LuOs₂Si₂(100) slab in I4/mmm, film 8.2 angstroms in thickness by r2SCAN+rVV10 => workfunction 4.75 eV
Al₄GaP₂Sb₃ in R3m by SevenNet-l3i5 (machine-learned potential) => elastic modulus C44 22.70 GPa, ν_H 0.302, Vickers hardness H_V from an empirical formula 3.801 GPa, isotropic aggregate V_P 4.782 km s⁻¹, speed of sound (shear waves, polycrystal) 2.548 km s⁻¹, elastic-constant Debye temperature T_D 286.4 K
CuAu-type BiNa by DFT-PBEsol => density of states N(E) averaged over approximately E_F ± 0.4 eV 0.380 states/eV per atom
BCMg(112̄0) slab in P6̄m2, film 5.7 angstroms in thickness by DFT-PBEsol => density of states N(E) averaged over approximately E_F ± 0.2 eV 0.277 states/eV per atom
PdPtSr in Imma by r2SCAN+rVV10 (remark: doubtful: it includes the strain energy of another functional's geometry) => mixing enthalpy with respect to Fd3̄m SrPt₂ and Fd3̄m SrPd₂ -10.55 meV atom⁻¹
Hg in P6/mmm, neutral vacancy (11-fold site), 27-atom cell, μ_i = μ_i(pure element) by DFT (LDA) (remark: doubtful: it includes the strain energy of another functional's geometry) => energy of formation 0.44 eV
BN in P6̄m2, C dopant on a N site (site 2 of 2), with 12.5% carbon by HSE06@PBE => calculated maximum bandgap in the neighbourhood of the Fermi energy 2.487 eV, calculated energy of the lowest unoccupied state relative to the highest occupied state 1.350 eV, net spin magnetization integrated over the cell 1 μB, maximum site-projected spin moment 0.180 μB; vs experiment: undoped BN (P-6m2): optical gap 6.04 eV (deep-UV cryogenic micro-photoluminescence of the exciton)
PW in I4₁md, neutral W vacancy, tungsten-rich, 36 atoms/cell by DFT-PBEsol => energy of formation 0.39 eV